Computed values

We ran SevenNet-l3i5 (machine-learned potential) on the (100) facet of AgMgBa in P4/nmm (slab thickness = 9.4 Å) and found that its surface energy is 0.34 J m⁻².

When tantalum(IV) carbide (TaC) in P-62m is calculated with rVV10, the density of states within about 0.4 eV of the Fermi energy is 0.577 states/eV per atom.

We ran r2SCAN on Ir substituting for Cu in chalcopyrite CuBSe2 in I-42d (1 in 8) and found that its substitutional energy is 2.55 eV.

We ran r2SCAN+D3(BJ) on Be substituting for Ga in beta-GaSe in P63/mmc (6.25% Be) and found that its calculated largest energy gap near the Fermi level is 1.126 eV and its calculated HOMO-LUMO gap is 0.000 eV. Experimentally, undoped GaSe (P63/mmc) has a band gap of 2.01 eV (295 K, photoluminescence peak).

When ordered Sn0.6Ge0.4 in Cm is calculated with PET-MAD-S 1.6 (machine-learned potential), the isotropic shear modulus μ (Hill approximation) is 19.70 GPa, the Young's modulus E in the Hill approximation is 52.89 GPa and the Voigt-Reuss-Hill Poisson ratio ν_VRH is 0.343.

When a neutral arsenic antisite on the phosphorus site (site 2 of 4) in Ga7P4As3 in Cm (42-atom supercell) is calculated with TPSSh, the calculated largest energy gap near the Fermi level is 1.864 eV and the calculated HOMO-LUMO gap is 1.864 eV.

When a 2D form of TiGeTe4 in Cmc21 (1-layer slab) is calculated with rVV10, the cleavage energy is 0.47 J m⁻².

When Sb substituting for Si (next to 3 Si, 5 Ta and 2 V) in Ta4V2Si5 in C2/c (1 in 20) is calculated with r2SCAN, the substitutional energy is 2.38 eV.

When Ga2ZnY3 in P4/mmm is calculated with PBEsol, the elastic constant C44 is 58.65 GPa, the Voigt-Reuss-Hill Poisson ratio ν_VRH is 0.262, the polycrystalline longitudinal elastic wave velocity vl is 4.577 km/s, the shear sound speed (polycrystalline) is 2.600 km/s and the ΘD (elastic) is 307.6 K.

We ran PBEsol on lithium incorporated on the zinc sublattice (next to 6 La and 3 Mg) in ZnLaMg in P31m (substitution level 1/9) and found that its density of states within about 0.4 eV of the Fermi energy is 0.839 states/eV per atom.

We ran HSE06 on the (100) surface of ScIrGa in Pnma (6.3 Å film) and found that its calculated E_gap is 0.00 eV.

When a neutral zinc-site vacancy (site 1 of 2) in ordered Mg0.5Zn0.5O in P-421m (32-atom supercell) is calculated with r2SCAN (remark: doubtful), the calculated largest energy gap near the Fermi level is 1.725 eV and the calculated HOMO-LUMO gap is 0.470 eV. When Mg0.5Zn0.5O (alloy, P63mc) is measured, the band gap is 4.5 eV (film).

We ran r2SCAN+D3(BJ) on Zr2Ti2Te3Se4S in Pm and found that its mass density is 5.478 g/cm3, its mean distance to the closest neighbouring atom is 2.612 Å, its lattice constant a is 6.460 Å, its cell length b is 3.714 Å, its lattice parameter c is 12.75 Å and its conventional unit-cell parameter β is 90.24 degrees.

When the (100) facet of CoScBN in P4/nmm (slab thickness = 6.6 Å) is calculated with HSE06, the work function is 3.68 eV.

When a neutral O interstitial in Ga6N2PAs3 in P1 (24-atom cell) is calculated with LDA, the density of states within about 0.4 eV of the Fermi energy is 0.075 states/eV per atom.

We ran r2SCAN on RhLaPF in P4/nmm and found that its lattice constant a is 3.924 Å and its lattice parameter c is 8.769 Å.